DFT results

1. chalcopyrite CdSnP2 in I-42d, -1.5% biaxial strain in the (001) plane: SevenNet-l3i5 (machine-learned potential) energy relative to the unstrained structure 2.726 meV atom⁻¹, mean biaxial stress (tension positive) -1.117 GPa
2. Hf2 K1 La1 O6 in Amm2: TPSS mean atomic volume 13.9 Å3/atom
3. Fe1 Si1 Zr1 in P4/nmm: r2SCAN+rVV10 density of states within about 0.2 eV of the Fermi energy 0.454 states/eV per atom
4. Sn3CdS4 in Pm-3m: r2SCAN meta-GGA bulk elastic modulus 64 GPa
5. K2 Nb1 O6 Ta1 in Cm, +2% [001] uniaxial strain, lateral dimensions fixed: GW (G₀W₀@r2SCAN) theoretical smallest valence-to-conduction band gap at the same k-point 4.178 eV
6. C2H6O6 in P2_1/c, external pressure of 1.5 GPa: PET-MAD-S 1.6+D3(BJ) (machine-learned potential) (remark: without LO-TO splitting) highest Γ-point phonon frequency 3145 cm⁻¹ [measured: C2H6O6 (P21/c) at ambient pressure: highest zone-centre phonon = 3498 cm⁻¹ (295 K, polarized infrared reflectance)]
7. Cr1 N6 Nb3 Zr2 in P3m1, spin-paired calculation: DFT-LDA (remark: doubtful: it includes the strain energy of another functional's geometry) total energy with respect to the ferromagnetically initialized calculation 122.0 meV per Cr atom
8. Ag1 Au1 Cu3 Dy1 in R3m: HSE06 hybrid DFT theoretical energy band gap 0.00 eV
9. ScInO3 in Pmn21: evGW@r2SCAN theoretical energy band gap 4.10 eV
10. Po1 Sn1 in F-43m: SCAN+rVV10 mean atomic volume 45.5 Å3/atom
11. Ni2 Pt1 Sn4 in R-3m: mTASK theoretical energy band gap 0.00 eV
12. B2 In3 N5 in C2/m: PET-OMAD-S (machine-learned potential) bulk elastic modulus 136 GPa
13. RbMnBi in P4/nmm: BEEF-vdW mean atomic volume 35.4 Å3/atom
14. Gd1 H1 O2 in P2_1/m: DFT (PBEsol) density ρ 6.973 g/cm^3, mean nearest-neighbour (NN) spacing 1.631 Å, a-axis length 4.310 Å, unit cell dimension b 3.678 Å, c-axis lattice parameter 6.033 Å, ∠(a, c) of the conventional cell 108.6 °
15. Pd2 Sb1 Sc1 in Fm-3m: MACE-MPA-0 (machine-learned potential) (remark: doubtful: the cell is unstable against strain in DFT) bulk elastic modulus 117 GPa
16. half-Heusler TiPtGe in F-43m, -1.2% biaxial strain in the (110) plane: PET-OMat-S (machine-learned potential) mean atomic volume 17.7 Å3/atom
17. Ga2InAs2Sb in P3m1: GAM (remark: without LO-TO splitting) highest Γ-point phonon frequency 234 cm⁻¹
18. Al1 B3 P4 in R3m: SCAN (remark: doubtful: it includes the strain energy of another functional's geometry) ΔH_f -0.34 eV per atom
19. Au2 V1 in Immm: PET-OMat-S (machine-learned potential) (remark: not the ground state; doubtful: it relaxed to a cell whose proportions differ from the given one's by over 8%) lowest optical-branch frequency at the BZ center (negative for an imaginary mode) 114.7 cm⁻¹
20. Ba2 Ga2 O5 in Imma: DFT (PBEsol) ΔH_f -2.36 eV per atom
21. S1 Ta1 in I4_1md: DFT-LDA density of states within about 0.2 eV of the Fermi energy 0.497 states/eV per atom, mean Fermi velocity ⟨v_F⟩ 5.103 10⁵ m/s
22. Mg1 Pb1 Sn1 Te3 in C2/m, C2 atomic arrangement with 57% mixed pairs: HSE06 hybrid DFT (remark: doubtful: a label or description may not fit the structure that was computed) a-axis length 7.682 Å, unit cell dimension b 13.29 Å, c-axis lattice parameter 7.706 Å, ∠(a, c) of the conventional cell 109.2 °
23. Am1 Sb1 in R-3m: r2SCAN meta-GGA magnetization M 0.00 μB/atom
24. Mn1 Pd9 Ta2 in I4/mmm, -1.2% strain applied along the [100] axis: r2SCAN meta-GGA (remark: not the ground state) c-axis lattice parameter 23.69 Å, density ρ 12.66 g/cm^3, mean nearest-neighbour (NN) spacing 2.736 Å, shortest center-to-vertex distance in the Pd coordination polyhedron 2.726 Å, maximum first-shell bond length around palladium 2.828 Å, mean transverse strain ε_trans 0.369 %
25. Mn1 S2 Se2 V2 in C2/m, 120° magnetic spiral: DFT (PBEsol) magnetization M 0.00 μB/atom
26. S2 Te1 Y2 in P-3m1: r2SCAN meta-GGA bulk elastic modulus 66 GPa
27. KNaMnCl6 in C2, spins parallel: r2SCAN meta-GGA largest single-site spin moment (m_max) 2.900 Bohr magnetons
28. Pb2 Se3 in R-3c, ε_biax = -0.5% in the (0001) plane: vdW-DF density of states within about 0.2 eV of the Fermi energy 0.888 states/eV per atom
29. elpasolite Cs2NaYBr6, ε_biax = -0.8% in the (001) plane: BLYP mean atomic volume 38.3 Å3/atom [measured: unstrained Cs2NaYBr6 (Fm-3m): volume = 36.12 Å³/atom (diffraction)]
30. Ge1 Se1 Te1 in Immm, external pressure of 1.5 GPa: DFT-LDA mean atomic volume 28.0 Å3/atom
31. Ag2 Au6 Mn1 in C2/m: DFT (PBEsol) ΔH_f -0.05 eV per atom
32. S2 Se5 Te1 Ti4 in P3m1: r2SCAN meta-GGA optical reflectance for 589 nm light 38.84 %, refractive index at a wavelength of 589 nm 2.469, extinction coefficient k at 589 nm 2.029, refractive index at a wavelength of 193 nm 1.265, extinction coefficient k at 193 nm 1.694